Simulation summary

monoclinic V₂O₅ (C2) | hybrid DFT (HSE06) | calculated E_g (direct) 2.49 eV [expt.: V2O5 (Pmmn): smallest direct gap 2.3 eV (powder, diffuse reflectance)]
Cs2CdSe3 (Cc) | hybrid DFT (HSE06) | calculated E_g (direct) 2.71 eV | bandgap calculated with spin–orbit coupling (SOC) 2.32 eV
MgSc2SiO6 (Pbcm), no spin | r2SCAN+U | calculated E_g (direct) 3.35 eV
rock-salt CsF | hybrid DFT (HSE06) | calculated E_g (direct) 7.53 eV
KNa2BiO4 (P2/c) | hybrid DFT (HSE06) | calculated E_g (direct) 2.62 eV | bandgap calculated with spin–orbit coupling (SOC) 2.58 eV
YZr5O9Se2F (Pmm2) | DFT (r2SCAN) | calculated E_g (direct) 1.83 eV | bandgap calculated with spin–orbit coupling (SOC) 1.59 eV
orthorhombic BaB₄O₇ (Pmn2₁) | hybrid DFT (HSE06) | calculated E_g (direct) 9.10 eV
monoclinic Tl₈In₆Se₁₁ (Cm) | HSE06+D3 | calculated E_g (direct) 1.35 eV | bandgap calculated with spin–orbit coupling (SOC) 1.21 eV | volumetric mass density 7.20 g/cm³ | decomposition energy ΔE_d (compound minus competing phases) 40 meV/atom
triclinic Mn₂FeWO₆ (P1) | r2SCAN+U | calculated E_g (direct) 1.69 eV
triclinic Mo₂O₅ (P1̄) | r2SCAN+U | calculated E_g (direct) 1.45 eV
CaNbO3F (Pna21) | hybrid DFT (HSE06) | calculated E_g (direct) 5.68 eV | volumetric mass density 4.27 g/cm³
triclinic MgScSbO₅ (P1̄) | r2SCAN+rVV10 | calculated E_g (direct) 4.07 eV
orthorhombic CsTlI₂Br₂ (Pnna) | hybrid DFT (HSE06) | calculated E_g (direct) 2.71 eV | volumetric mass density 3.99 g/cm³ | decomposition energy ΔE_d (compound minus competing phases) 0 meV/atom
Cu4MoO5 (P21) | DFT (r2SCAN) | calculated E_g (direct) 0.45 eV
tetragonal AgGa₄P₃Se₂ (I4̄m2) | r2SCAN+rVV10 | calculated E_g (direct) 1.16 eV
triclinic SiN₂O₇ (P1̄) | HSE06+D3 | calculated E_g (direct) 3.40 eV | volumetric mass density 1.96 g/cm³